Compound  Space group  System  Method  Result  experiment
Bi2GeTe4  R-3m  -  DFT-HSE06  theoretical width of the largest electronic gap close to E_F 1.047 eV; theoretical energy of the lowest unoccupied state relative to the highest occupied state 1.047 eV  optical gap = 0.23 eV (298 K)
Al5As7In3P  Pm  -  rMGGAC  theoretical width of the largest electronic gap close to E_F 1.981 eV; theoretical energy of the lowest unoccupied state relative to the highest occupied state 1.981 eV  -
In3Ga5N8  Cm  Ge substituting for In (site 2 of 3), 1 in 6  DFT-PBEsol  theoretical width of the largest electronic gap close to E_F 0.827 eV; theoretical energy of the lowest unoccupied state relative to the highest occupied state 0.000 eV  -
MgS3Te2Zn4  Cm  -  SCAN+rVV10  theoretical width of the largest electronic gap close to E_F 0.719 eV; theoretical energy of the lowest unoccupied state relative to the highest occupied state 0.719 eV  -
Rb2HgC4N4  Fd-3m  -  DFT (LDA)  theoretical width of the largest electronic gap close to E_F 5.713 eV; theoretical energy of the lowest unoccupied state relative to the highest occupied state 5.713 eV  -
Ba2ScSbO6  Fm-3m  S substituting for O, 1 in 24  BLYP  theoretical width of the largest electronic gap close to E_F 2.677 eV; theoretical energy of the lowest unoccupied state relative to the highest occupied state 2.677 eV  undoped Ba2ScSbO6 (Fm-3m): band gap = 4.2 eV (powder, diffuse reflectance)
F3O4PSn3  P1  -  DFT (LDA)  theoretical width of the largest electronic gap close to E_F 3.770 eV; theoretical energy of the lowest unoccupied state relative to the highest occupied state 3.770 eV  F3O4PSn3 (R3): optical gap = 4.31 eV (at room temperature, by diffuse reflectance, on a powder)
Au3NaTe4Ti  P-43m  selenium atom occupying a tellurium lattice site, Se doping level: 25%  r2SCAN+rVV10  theoretical width of the largest electronic gap close to E_F 0.790 eV; theoretical energy of the lowest unoccupied state relative to the highest occupied state 0.790 eV  -
SrGe2O5  P-1  Al substituting for Ge (site 1 of 3), 1 in 8  r2SCAN50  theoretical width of the largest electronic gap close to E_F 4.435 eV; theoretical energy of the lowest unoccupied state relative to the highest occupied state 1.943 eV; total spin moment m_s of the cell 1 μB; largest atomic spin magnetic moment 0.416 μB  -
As2O3 (arsenic(III) oxide)  C2  tin atom occupying an arsenic lattice site, sublattice concentration 1/12  HSE06+D3(BJ)  theoretical width of the largest electronic gap close to E_F 2.870 eV; theoretical energy of the lowest unoccupied state relative to the highest occupied state 1.279 eV; total spin moment m_s of the cell 1 μB; largest atomic spin magnetic moment 0.127 μB  undoped As2O3 (phase not stated): band gap = 4.0 eV
SrH2S2  P-3m1  neutral H vacancy, 45-atom cell  r2SCANh  theoretical width of the largest electronic gap close to E_F 2.809 eV; theoretical energy of the lowest unoccupied state relative to the highest occupied state 1.508 eV; total spin moment m_s of the cell 1 μB  -
CdHg2S3  I-4m2  neutral S interstitial, 30-atom cell  DFT-HSE06  theoretical width of the largest electronic gap close to E_F 0.865 eV; theoretical energy of the lowest unoccupied state relative to the highest occupied state 0.865 eV  -
CsSe3YZn  Cmcm  -  DD-RSH-CAM  theoretical width of the largest electronic gap close to E_F 3.911 eV; theoretical energy of the lowest unoccupied state relative to the highest occupied state 3.911 eV  optical gap = 2.29 eV (orthorhombic, (001) face)
Ga5AlPAs5  Cm  -  DFT-r2SCAN  theoretical width of the largest electronic gap close to E_F 1.312 eV; theoretical energy of the lowest unoccupied state relative to the highest occupied state 1.312 eV  -
Cu2ZnSiS4 (copper zinc silicon sulfide)  Pmn21  -  DFT-r2SCAN  theoretical width of the largest electronic gap close to E_F 1.788 eV; theoretical energy of the lowest unoccupied state relative to the highest occupied state 1.788 eV  band gap = 2.99 eV (wurtz-stannite, indirect, E perpendicular to c, extrapolated to 0 K)
SrB2MnO6  R-3  neutral O vacancy, 40-atom cell  HISS  theoretical width of the largest electronic gap close to E_F 3.553 eV; theoretical energy of the lowest unoccupied state relative to the highest occupied state 3.553 eV; total spin moment m_s of the cell 14 μB; largest atomic spin magnetic moment 3.510 μB  -